ordered InP0.8As0.2 (Imm2) / GFN1-xTB (tight binding) / elastic-constant Debye temperature TD 244.3 K
SrPbAlNbO6 (F-43m) / SevenNet-l3i5 (machine-learned potential) / elastic-constant Debye temperature TD 507.2 K
AuRhTe2 (R-3m) / DFT-PBEsol / elastic-constant Debye temperature TD 164.2 K
NbRhCo4 (F-43m) / DFT-PBEsol / elastic-constant Debye temperature TD 457.4 K
Cu2SnS3 (Cmc2_1) / DFT-PBEsol / elastic-constant Debye temperature TD 301.3 K; vs measured: Cu2SnS3 (phase not stated): Debye temperature = 214 K
ordered La3NSe1.5S0.5 (C2) / DFT-PBEsol / elastic-constant Debye temperature TD 303.6 K
La2Mn2O3S2 (I4/mmm) / DFT-PBEsol / elastic-constant Debye temperature TD 373.7 K
CrB-type SrSi / PET-OMAD-S (machine-learned potential) / elastic-constant Debye temperature TD 308.6 K
Ag2HgI4 (P-42m) / DFT-PBEsol / elastic-constant Debye temperature TD 101.6 K; vs measured: Ag2HgI4 (I-4): Debye temperature = 82 K (from elastic constants, longitudinal and transverse sound velocities)
Ba2Ag5LaSe5S (Cm) / DFT-PBEsol / elastic-constant Debye temperature TD 204.2 K / harmonic average of the effective mass of holes over crystal directions 0.559 m_0
Ba2Sr2Bi2O (I4/mmm) / vdW-DF3-opt1 / elastic-constant Debye temperature TD 194.1 K
TiTa2C2 (Immm) / DFT-PBEsol / elastic-constant Debye temperature TD 471.8 K
V4Cr2N3 (C2) / DFT-PBEsol / elastic-constant Debye temperature TD 751.2 K
CuAlSeTe (Cc) / DFT-PBEsol / elastic-constant Debye temperature TD 266.9 K
ordered Cs0.5Rb0.5ZnAs (P-3m1) / DFT-PBEsol / elastic-constant Debye temperature TD 236.0 K
Rb2PdF2Cl2 (Pmm2) / DFT-PBEsol / elastic-constant Debye temperature TD 178.6 K